First-principles data

| formula | symmetry | experiment | method | high-frequency dielectric constant ε<sub>∞</sub> (r2SCAN) |
|---|---|---|---|---|
| monoclinic MgWO<sub>4</sub> | - | - | DFT (r2SCAN) | 4.10 |
| CsWO<sub>2</sub>(AsO<sub>4</sub>) | Fddd | - | DFT (r2SCAN) | 3.14 |
| Sr2LaTaO6 | P21/c | - | DFT (r2SCAN) | 4.11 |
| spinel Y2CdS4 | Fd-3m | - | DFT (r2SCAN) | 5.52 |
| MgGa<sub>2</sub>SiN<sub>4</sub> | Pmn2<sub>1</sub> | - | DFT (r2SCAN) | 4.70 |
| Tl<sub>3</sub>NbO<sub>4</sub> | P-3 | - | DFT (r2SCAN) | 4.59 |
| BaMg<sub>2</sub>N<sub>2</sub> | P-3m1 | - | DFT (r2SCAN) | 6.25 |
| PbI2 | P42/nmc | PbI2 (P-3m1): electronic permittivity 7.2 (single crystal, in the basal plane, 300 K, spectroscopic ellipsometry) | DFT (r2SCAN) | 6.33 |
| CsAgMoS<sub>4</sub> | I-4 | - | DFT (r2SCAN) | 5.18 |
| CdSnF<sub>6</sub> | R-3 | - | DFT (r2SCAN) | 2.20 |
| SrICl | Pnma | - | DFT (r2SCAN) | 3.68 |
| SrAlSiH | P3m1 | - | DFT (r2SCAN) | 11.35 |